Simulation summary

[GGA-PBEsol] SnSiO3 (R-3, No. 148): long-wavelength refractive index (mean over directions) = 2.147, birefringence (extraordinary less ordinary index) = 0.008
[r2SCAN+D3(BJ)] HfSSe (P3m1, No. 156): volume = 23.6 Å³ per atom
[optB88-vdW] Ga2PdLaSi (Imm2, No. 44): energy of formation = -0.67 eV per atom
[HSE12s] Si2GeSn (R3m, No. 160): theoretical smallest direct gap = 0.507 eV
[r2SCAN meta-GGA] rubidium hexachlorohafnate (R-3, No. 148): theoretical smallest direct gap = 4.568 eV
[rVV10] PtVHfS6 (P3m1, No. 156), on the lattice of HfNbPtS6 (remark: without LO-TO splitting): top optical phonon = 328 cm⁻¹
[GGA-PBEsol] Zr8Rh3Ni (P422, No. 89): theoretical band gap = 0.00 eV
[HSE12] AgLi (Fd-3m, No. 227): density of states within about 0.2 eV of the Fermi level = 0.288 states/eV per atom
[DFT-LDA] ScSbS2F2 (Pmn2_1, No. 31): mean electron mass = 1.21 electron masses
[RPA@r2SCAN] AlV (Cmcm, No. 63): energy relative to the Cmmm structure = 78.58 meV/atom
[GFN1-xTB (tight binding)] SiN2 (Pa-3, No. 205), +2.4% biaxial strain in the (001) plane: energy relative to the unstrained cell = 19.08 meV/atom, mean in-plane stress, positive in tension = 15.64 GPa
[HSE06+D3(BJ)] AlInS3 (C2/m, No. 12): energy of formation = -0.96 eV per atom
[MACE-MPA-0 (machine-learned potential)] Rb4HgP2 (R-3m): elastic constant C44 = 4.55 GPa, Poisson's ratio (Hill average) = 0.304, longitudinal speed of sound in a polycrystal = 2.530 km/s, transverse speed of sound in a polycrystal = 1.342 km/s, elastic Debye temperature = 129.6 K
[r2SCANh] stannous sulfide (Cmc2_1, No. 36), -4.5% biaxial strain in the (001) plane, other dimensions held: theoretical smallest direct gap = 1.613 eV [lab value: unstrained SnS (α, orthorhombic): smallest direct gap = 1.3 eV]
[PET-OMat-S (machine-learned potential)] GaBNP (P3m1, No. 156), -2.4% biaxial strain in the (0001) plane: energy relative to the unstrained cell = 17.43 meV/atom, mean in-plane stress, positive in tension = -10.07 GPa
[DFT-LDA] Cu3MnNi4 (Fmm2, No. 42): density of states within about 0.4 eV of the Fermi level = 1.124 states/eV per atom, spin polarisation near the Fermi level = -14.30 %, largest spin moment on one atom = 3.216 μB
[GGA-PBEsol] AlInCu2Au2Ti2 (P-4m2, No. 115) (remark: without LO-TO splitting): top optical phonon = 282 cm⁻¹
[GGA-PBEsol] Cu2ZnGeTe4 (I-42m), +1.5% uniaxial strain along [100]: energy relative to the unstrained cell = 0.846 meV/atom, uniaxial stress, positive in tension = 0.688 GPa
[HSE06 hybrid DFT] Bi2Cs2O5 (P1, No. 1), -0.75% uniaxial strain along [100]: theoretical smallest direct gap = 2.431 eV
[PET-OMat-S (machine-learned potential)] ZrHfSi4C6 (Cm, No. 8): transverse speed of sound in a polycrystal = 3.750 km/s, elastic Debye temperature = 542.5 K
[GGA-PBEsol] SnMoW (I4/mmm, No. 139): density of states within about 0.2 eV of the Fermi level = 0.344 states/eV per atom
[r2SCAN meta-GGA] AlLa3O (Pm-3m, No. 221): Poisson's ratio (Hill average) = 0.254, longitudinal speed of sound in a polycrystal = 4.595 km/s, transverse speed of sound in a polycrystal = 2.639 km/s, elastic Debye temperature = 296.3 K
[HSE06+BSE] caesium hexachloroantimonate (R-3, No. 148): binding energy of the lowest direct exciton = 2.109 eV, energy of the lowest bright exciton = 1.965 eV
[HSE06 hybrid DFT] WO3 (P21/c) (remark: doubtful): lowest optical phonon at the zone centre (negative if imaginary) = 26.64 cm⁻¹
[GGA-PBEsol] Li2TeBr4I2 (I4/m, No. 87): volume = 35.0 Å³ per atom
[DFT-LDA] Sn3TeSe5 (R3, No. 146), +1.5% biaxial strain in the (0001) plane: volume = 25.8 Å³ per atom
[GGA-PBEsol] Al2W2Ti (P4/mbm, No. 127): lowest optical phonon at the zone centre (negative if imaginary) = 75.11 cm⁻¹, resistivity from phonons at 300 K (in the basal plane) = 61.46 μΩ cm, resistivity from phonons at 300 K (along c) = 38.61 μΩ cm, electron-phonon coupling constant λ = 0.373, electrons' mean free path at 300 K = 4.817 nm
[GGA-PBEsol] Mg2CdZn2S5 (I-4m2), -1.5% biaxial strain in the (001) plane: energy relative to the unstrained cell = 2.044 meV/atom, mean in-plane stress, positive in tension = -1.028 GPa
[rVV10] 2H-vanadium(IV) telluride: energy of formation = -0.23 eV per atom
[r2SCAN meta-GGA] Pd3Ca2Sb (R-3m, No. 166): volume = 20.2 Å³ per atom
[HISS] GaPd (Pm-3m, No. 221): volume = 14.4 Å³ per atom [lab value: GaPd (P213): volume = 14.68 Å³/atom (295 K, diffraction)]
[LAK] GaAl3Mn4Ge4 (I4mm, No. 107) (remark: doubtful: it includes the strain energy of another functional's geometry): energy of formation = -0.04 eV per atom